{"compound": "LiC", "space_group": "Immm", "system": "ε_biax = +3% in the (001) plane", "method": "HSE06@PBE", "calculated bandgap [eV]": 4.72}
{"compound": "Cd4S3Se", "space_group": "P3m1", "method": "HSE06@PBE", "calculated bandgap [eV]": 1.64}
{"compound": "In2O3", "space_group": "Fdd2", "expt.": "In2O3 (cubic bixbyite, Ia-3): band gap 2.7 eV (single crystal, photoemission)", "method": "LDA", "calculated bandgap [eV]": 0.42}
{"compound": "Fe3SSe2", "space_group": "Cmcm", "system": "at the lattice parameters of Cu3SSe2", "method": "PBEsol", "calculated bandgap [eV]": 0.00}
{"compound": "high-temperature clinoenstatite (MgSiO3)", "expt.": "MgSiO3 (enstatite, Pbca): band gap 8.8 eV (300 K, normal-incidence specular reflectance)", "method": "PBE+D3(BJ)", "calculated bandgap [eV]": 4.69}
{"compound": "SrHfCu8Ge2", "space_group": "Cmmm", "system": "ε_biax = -1.6% in the (010) plane", "method": "PBEsol", "calculated bandgap [eV]": 0.00}
{"compound": "In5PAs4", "space_group": "I-4m2", "system": "+3% strain along [110], no Poisson relaxation", "method": "HSE06", "calculated bandgap [eV]": 0.29}
{"compound": "Li2TaNbO6", "space_group": "I4mm", "system": "ε_biax = -0.75% in the (001) plane", "method": "HSE06@PBE", "calculated bandgap [eV]": 4.05}
{"compound": "Bi2RuGaO6", "space_group": "P4/mmm", "system": "at 8 GPa", "method": "r²SCAN", "calculated bandgap [eV]": 0.00}
{"compound": "2H-SnS2", "space_group": "P-3m1", "system": "ε_biax = -0.8% in the (0001) plane", "expt.": "unstrained SnS2 (P-3m1): band gap 2.34 eV (indirect absorption edge at 5-300 K)", "method": "B3LYP", "calculated bandgap [eV]": 2.51}
{"compound": "Hg2HfSe4", "space_group": "I-4", "method": "HSEsol", "calculated bandgap [eV]": 1.82}
{"compound": "cubic YH3", "system": "ε_biax = -2.4% in the (001) plane", "expt.": "unstrained YH3 (hexagonal, P-3c1): optical gap 2.63 eV", "method": "r²SCAN", "calculated bandgap [eV]": 0.00}
{"compound": "RuNiGeSi", "space_group": "P21/m", "system": "ε_biax = +1.5% in the (010) plane", "method": "PBEsol", "calculated bandgap [eV]": 0.00}
{"compound": "Sc2AlN3", "space_group": "C2/m", "system": "-3% uniaxial strain along [100]", "method": "PBEsol", "calculated bandgap [eV]": 0.24}
{"compound": "Mg2TiSiO6", "space_group": "R3", "system": "uniaxial strain ∥ [0001]: -2.4%", "method": "PBEsol", "calculated bandgap [eV]": 3.37}
{"compound": "Ca3PCl3 perovskite", "system": "[110], [001] shear strain component = +3.6%", "method": "revTPSS", "calculated bandgap [eV]": 1.83}
{"compound": "Janus SnSSe", "system": "50% unlike-species pairs, P3m1 ordering", "expt.": "SnSSe (alloy, P-3m1): band gap 1.59 eV (nanostructure, diffuse reflectance)", "method": "PBE+D3(BJ)", "calculated bandgap [eV]": 0.76}
{"compound": "SnSO4", "space_group": "Pnma", "method": "HSE06@PBE", "calculated bandgap [eV]": 4.97}
{"compound": "Ti4Ni4GeSi3", "space_group": "Pm", "method": "r²SCAN", "calculated bandgap [eV]": 0.00}
{"compound": "SbTaC2", "space_group": "P3m1", "method": "LDA", "calculated bandgap [eV]": 0.00}
{"compound": "PTeAsSe2", "system": "freestanding sheet, εyy = +6%, other strain components zero, y in-plane and ⊥ shortest lattice vector", "method": "PW91", "remark": "doubtful: so small a gap may close between the k-points", "calculated bandgap [eV]": 0.03}
{"compound": "ZrW3Si4", "space_group": "Pmm2", "system": "[001], [010] shear strain component = +3%", "method": "PBEsol", "calculated bandgap [eV]": 0.00}
{"compound": "C14 Laves phase ThMn2", "method": "LDA", "calculated bandgap [eV]": 0.00}
{"compound": "Ga2NAs", "space_group": "P-4m2", "system": "at the lattice parameters of Ga2NP", "method": "r²SCAN", "calculated bandgap [eV]": 0.00}
{"compound": "Sn4S2TeSe", "space_group": "Pm", "system": "at 1.5 GPa", "method": "HSE06", "calculated bandgap [eV]": 0.52}
{"compound": "Ga2S2Te", "space_group": "I41md", "system": "ε_biax = +2.4% in the (001) plane", "method": "PBE+D3(BJ)", "calculated bandgap [eV]": 2.11}
{"compound": "Bi4S3Te3", "system": "freestanding sheet", "method": "LDA", "calculated bandgap [eV]": 0.99}
{"compound": "rock-salt ScBi", "space_group": "Fm-3m", "method": "PW91", "calculated bandgap [eV]": 0.00}
{"compound": "MgCdZn2O4", "space_group": "Amm2", "system": "uniaxial strain ∥ [100]: +1%", "method": "PBE", "calculated bandgap [eV]": 0.76}
{"compound": "ZrSnS2Se2", "space_group": "P2/m", "system": "ε_biax = -1.5% in the (100) plane", "method": "optB88-vdW", "calculated bandgap [eV]": 0.00}
{"compound": "ZnSnO3", "space_group": "R32", "system": "ε_biax = +1% in the (0001) plane", "expt.": "unstrained ZnSnO3 (R-3): optical gap 3.7 eV (at an unstated temperature, by optical absorption)", "method": "PBEsol", "calculated bandgap [eV]": 1.02}
{"compound": "Sn2BiTaO6", "space_group": "R-3", "system": "at the lattice parameters of Pb2BiTaO6", "method": "LAK", "calculated bandgap [eV]": 2.54}